Calculated properties

trigonal ordered Ga₀.₅Al₀.₅As₀.₅Sb₀.₅ (P3m1) was studied in PBEsol, where its Debye characteristic temperature from elastic data equals 301.8 K.
A sheet of SnPtS2Se2 (+2% uniaxial strain in its plane, at right angles to a shortest lattice vector, other dimensions held) was studied in rev-vdW-DF2, where its theoretical VBM–CBM gap equals 0.92 eV.
Within PBEsol, hexagonal Pd₆GeSi₂ (P6̄2m) is found to have a unit-cell edge length a of 6.540 Å, a unit-cell edge length c of 3.451 Å, a crystal density of 9.966 g cm⁻³ and a ⟨dNN⟩ of 2.466 Å.
Within MACE-MPA-0 (machine-learned potential), MnP-type iridium monosilicide is found to have a mean atomic volume of 14.4 Å^3/atom. Experimentally, it has a volume of 13.99 Å³/atom (diffraction).
Within PBE, tetragonal rubidium hexafluorocobaltate(III) (I4/mmm) is found to have a magnetic moment per atom of 0.40 μB per atom.
rock-salt silicon carbide (Fm3̄m) ((001) in-plane biaxial strain of +2%) was studied in WC, where its near-Fermi-level density of states (DOS, window half-width ≈ 0.2 eV) equals 0.153 states/eV per atom and its average Fermi velocity equals 5.065 10⁵ m/s.
tetragonal sodium chromium nitride NaCrN₂ (I4̄2d) ((001) in-plane biaxial strain of -1.6%) was studied in PBE, where its unit-cell edge length a equals 5.037 Å, its unit-cell edge length c equals 8.415 Å, its crystal density equals 3.205 g cm⁻³, its ⟨dNN⟩ equals 1.948 Å, its shortest Cr nearest-neighbour distance equals 1.775 Å and its d_max from Cr to its first coordination shell equals 1.775 Å.
cubic Y-Hg compound YHg (Pm3̄m) was studied in PBE, where its near-Fermi-level density of states (DOS, window half-width ≈ 0.2 eV) equals 1.039 states/eV per atom, its average Fermi velocity equals 3.635 10⁵ m/s, its polarization-averaged intraband plasma energy equals 4.411 eV and its directionally averaged resistivity–mean free path product equals 12.72 10⁻¹⁶ Ω m².
Within r2SCAN, hexagonal yttrium oxide (P3̄m1) is found to have a me* of 0.79 m0.
Within PBE, wurtzite CuCl (P63mc) (-2% uniaxial strain along [1-100]) is found to have a mean atomic volume of 20.0 Å^3/atom. As measured, unstrained CuCl (P63mc) has a volume of 21.25 Å³/atom (diffraction).
Within PBE0, GeSc2Se2Te2 (Imm2) is found to have a theoretical VBM–CBM gap of 1.61 eV.
ZnCd3S4 (Cm) (+2% uniaxial strain along [001]) was studied in PBEsol, where its d_max from S to its first coordination shell equals 2.557 Å and its ⟨ε⊥⟩ equals -0.699 %.
In4Ga2P3As3 (Cm) (-1.5% biaxial strain in the (001) plane) was studied in LDA, where its d_max from As to its first coordination shell equals 2.596 Å and its relative change in the (001) interplanar spacing equals 1.045 %.
Within PBEsol, orthorhombic ordered Ga₀.₅Al₀.₅As (Pmn2₁) is found to have an energy relative to the ordered Cm structure of -0.209 meV atom⁻¹.
Th2N2BrCl (P21/m) (+3% biaxial strain in the (001) plane) was studied in LDA, where its theoretical minimum direct band gap equals 2.744 eV.
Within MACE-MPA-0 (machine-learned potential), trigonal ordered Sn₀.₅Ge₀.₅SSe (P3̄m1) (remark: doubtful: it includes the strain energy of another functional's geometry) is found to have a ΔEf of -0.23 eV/atom.